Calculated properties

1. L12 AuCu3 in Pm-3m: r2SCAN meta-GGA volume 13.0 Å³/atom; vs experimental value: volume = 13.08 Å³/atom (diffraction)